Calculated properties

Compound  Symmetry  Case  Functional  Remark  Result  measured
Ag5InBiO6  P312  -  MACE-MPA-0 (machine-learned potential)  -  Hill-averaged shear modulus G_H 17.20 GPa; VRH Young's modulus 48.09 GPa; elastic stiffness c11 95.58 GPa; elastic stiffness c12 57.04 GPa; elastic stiffness c13 67.14 GPa; elastic stiffness c33 162.0 GPa  -
LaLuO3  P3m1  -  PBEsol  -  Hill-averaged shear modulus G_H 30.28 GPa; VRH Young's modulus 84.61 GPa; elastic stiffness c11 225.1 GPa; elastic stiffness c12 157.6 GPa; elastic stiffness c13 90.86 GPa; elastic stiffness c33 158.7 GPa  -
hexagonal CdTe  -  hexagonal wurtzite as starting point  bond-order (force field)  -  Hill-averaged shear modulus G_H 15.79 GPa; VRH Young's modulus 41.48 GPa; elastic stiffness c11 59.35 GPa; elastic stiffness c12 27.79 GPa; elastic stiffness c13 23.79 GPa; elastic stiffness c33 63.53 GPa  CdTe (F-43m): shear modulus = 14.2 GPa, Young's modulus = 36.5 GPa
Zn6S5Te  P3m1  -  MACE-MPA-0 (machine-learned potential)  -  Hill-averaged shear modulus G_H 26.04 GPa; VRH Young's modulus 68.38 GPa; elastic stiffness c11 96.22 GPa; elastic stiffness c12 46.48 GPa; elastic stiffness c13 35.90 GPa; elastic stiffness c33 120.9 GPa  -
Fe6AgSn4  R-3m  -  PET-OMat-S (machine-learned potential)  -  Hill-averaged shear modulus G_H 18.61 GPa; VRH Young's modulus 52.05 GPa; elastic stiffness c11 117.0 GPa; elastic stiffness c12 62.48 GPa; elastic stiffness c13 62.81 GPa; elastic stiffness c33 169.3 GPa  -
Bi3InSeTe5  Cm  -  PET-OMAD-S (machine-learned potential)  -  Hill-averaged shear modulus G_H 14.90 GPa; VRH Young's modulus 38.66 GPa; Poisson's ratio (Hill) 0.298; isotropic aggregate V_P 2.599 km s⁻¹; transverse elastic wave velocity in the polycrystal 1.395 km s⁻¹; θ_D from the mean sound velocity 146.6 K  -
CaZn5O6  R3  -  rigid-ion Morse (force field)  -  Hill-averaged shear modulus G_H 33.60 GPa; VRH Young's modulus 92.75 GPa; elastic stiffness c11 182.4 GPa; elastic stiffness c12 126.6 GPa; elastic stiffness c13 102.9 GPa; elastic stiffness c33 149.1 GPa  -
CuBiO3  R-3c  -  PBE  -  Hill-averaged shear modulus G_H 41.43 GPa; VRH Young's modulus 108.4 GPa; elastic stiffness c11 190.8 GPa; elastic stiffness c12 109.9 GPa; elastic stiffness c13 67.68 GPa; elastic stiffness c33 84.80 GPa  -
Ti  P6/mmm  -  PET-OMat-S (machine-learned potential)  -  Hill-averaged shear modulus G_H 62.95 GPa; VRH Young's modulus 157.6 GPa; elastic stiffness c11 203.0 GPa; elastic stiffness c12 85.96 GPa; elastic stiffness c13 29.14 GPa; elastic stiffness c33 259.4 GPa  shear modulus = 60 GPa (polycrystal, resonant ultrasound), Young's modulus = 152 GPa (polycrystal, resonant ultrasound), C11 = 178.9 GPa (300 K, measured polycrystal stiffness), C12 = 90.2 GPa (300 K, measured polycrystal stiffness), C13 = 60.8 GPa (300 K, measured polycrystal stiffness), C33 = 228.4 GPa (300 K, measured polycrystal stiffness)
InGaAl2S6  Pm  -  MACE-MPA-0 (machine-learned potential)  -  Hill-averaged shear modulus G_H 13.45 GPa; VRH Young's modulus 34.93 GPa; Poisson's ratio (Hill) 0.299; isotropic aggregate V_P 3.994 km s⁻¹; transverse elastic wave velocity in the polycrystal 2.140 km s⁻¹; θ_D from the mean sound velocity 245.4 K  -
SnGe2Si2  Cm  -  SevenNet-0 (machine-learned potential)  -  Hill-averaged shear modulus G_H 20.30 GPa; VRH Young's modulus 54.41 GPa; Poisson's ratio (Hill) 0.340; hardness (Vickers, empirical estimate) 3.066 GPa; isotropic aggregate V_P 4.378 km s⁻¹; transverse elastic wave velocity in the polycrystal 2.156 km s⁻¹  -
CaZn3O4  Amm2  -  MACE-MPA-0 (machine-learned potential)  -  Hill-averaged shear modulus G_H 25.85 GPa; VRH Young's modulus 71.71 GPa; Poisson's ratio (Hill) 0.387; isotropic aggregate V_P 5.559 km s⁻¹; transverse elastic wave velocity in the polycrystal 2.386 km s⁻¹; θ_D from the mean sound velocity 335.3 K  -
ordered Sc0.75In0.25N  Pm-3m  -  r2SCAN  -  Hill-averaged shear modulus G_H 143.9 GPa; VRH Young's modulus 350.1 GPa; elastic stiffness c11 370.5 GPa; elastic stiffness c12 123.3 GPa; elastic stiffness c44 159.4 GPa  -
Ge-I  -  -  MACE-MPA-0 (machine-learned potential)  -  Hill-averaged shear modulus G_H 42.40 GPa; VRH Young's modulus 106.7 GPa; elastic stiffness c11 112.2 GPa; elastic stiffness c12 53.98 GPa; elastic stiffness c44 54.55 GPa; Poisson's ratio (Hill) 0.258  shear modulus = 55.3 GPa, Young's modulus = 130.3 GPa (cubic, 298 K), C11 = 129.8 GPa (diamond structure, elastic wave velocity), C12 = 48 GPa (cubic, single crystal, 298 K), C44 = 67.7 GPa (diamond structure, 298 K), Poisson's ratio = 0.26 (296 K)
alpha-quartz SiO2  P3221  -  Vashishta (force field)  -  Hill-averaged shear modulus G_H 27.35 GPa; VRH Young's modulus 66.31 GPa; elastic stiffness c11 68.82 GPa; elastic stiffness c12 19.63 GPa; elastic stiffness c13 22.95 GPa; elastic stiffness c33 77.98 GPa  shear modulus = 45 GPa (quartz, isotropic polycrystalline average), Young's modulus = 75.8 GPa (quartz, single crystal, whisker, 2-10 micron), C11 = 86.74 GPa (α-quartz, 298 K, constant electric field), C12 = 6.99 GPa (quartz, single crystal, constant electric field), C13 = 11.9 GPa (quartz, single crystal, 293 K), C33 = 107.2 GPa (α-quartz, 298 K, constant electric field)
ordered Sn0.2Ge0.8S0.4Se0.6  R3m  -  PET-OMat-S (machine-learned potential)  -  Hill-averaged shear modulus G_H 19.61 GPa; VRH Young's modulus 49.36 GPa; elastic stiffness c11 77.56 GPa; elastic stiffness c12 22.00 GPa; elastic stiffness c13 25.83 GPa; elastic stiffness c33 32.43 GPa  -
WZrS4  I-4  -  MACE-MPA-0 (machine-learned potential)  -  Hill-averaged shear modulus G_H 3.83 GPa; VRH Young's modulus 10.83 GPa; elastic stiffness c11 26.87 GPa; elastic stiffness c12 15.90 GPa; elastic stiffness c13 18.31 GPa; elastic stiffness c33 27.86 GPa  -
ScInO3  R32  -  SevenNet-l3i5 (machine-learned potential)  -  Hill-averaged shear modulus G_H 64.43 GPa; VRH Young's modulus 170.8 GPa; elastic stiffness c11 268.0 GPa; elastic stiffness c12 141.1 GPa; elastic stiffness c13 111.9 GPa; elastic stiffness c33 219.3 GPa  -
ilmenite-type MgMnO3  -  -  PBE  not the ground state  Hill-averaged shear modulus G_H 89.64 GPa; VRH Young's modulus 227.8 GPa; elastic stiffness c11 314.6 GPa; elastic stiffness c12 121.5 GPa; elastic stiffness c13 91.55 GPa; elastic stiffness c33 263.7 GPa  -
In3GaAl3P7  R3m  -  MACE-MPA-0 (machine-learned potential)  -  Hill-averaged shear modulus G_H 36.08 GPa; VRH Young's modulus 94.05 GPa; elastic stiffness c11 136.9 GPa; elastic stiffness c12 55.16 GPa; elastic stiffness c13 46.63 GPa; elastic stiffness c33 146.7 GPa  -
β-MoSi2  P6_222  -  PET-MAD-S 1.6 (machine-learned potential)  -  Hill-averaged shear modulus G_H 135.7 GPa; VRH Young's modulus 321.1 GPa; elastic stiffness c11 348.8 GPa; elastic stiffness c12 58.53 GPa; elastic stiffness c13 95.85 GPa; elastic stiffness c33 323.1 GPa  MoSi2 (I4/mmm): Young's modulus = 407 GPa (ceramic, 5% porosity); MoSi2 (tetragonal, I4/mmm): shear modulus = 166.5 GPa (about 96% dense, 6.041 g/cc)
AuCuSbBi  P3m1  -  PET-OMat-S (machine-learned potential)  -  Hill-averaged shear modulus G_H 16.45 GPa; VRH Young's modulus 45.96 GPa; elastic stiffness c11 94.68 GPa; elastic stiffness c12 68.99 GPa; elastic stiffness c13 55.50 GPa; elastic stiffness c33 117.1 GPa  -
wurtzite GaN  -  -  PET-MAD-S 1.6 (machine-learned potential)  -  Hill-averaged shear modulus G_H 109.5 GPa; VRH Young's modulus 275.1 GPa; elastic stiffness c11 348.1 GPa; elastic stiffness c12 126.2 GPa; elastic stiffness c13 91.94 GPa; elastic stiffness c33 381.6 GPa  shear modulus = 121 GPa (hexagonal, Voigt average of measured single-crystal stiffnesses), Young's modulus = 323 GPa (single crystal, 298 K), C11 = 373 GPa (wurtzite, 300 K), C12 = 145 GPa (298 K), C13 = 106 GPa (wurtzite), C33 = 398 GPa (wurtzite)
Hg6S5Se  P3m1  -  PET-MAD-S 1.6 (machine-learned potential)  -  Hill-averaged shear modulus G_H 12.46 GPa; VRH Young's modulus 34.64 GPa; elastic stiffness c11 70.16 GPa; elastic stiffness c12 47.04 GPa; elastic stiffness c13 38.87 GPa; elastic stiffness c33 80.88 GPa  -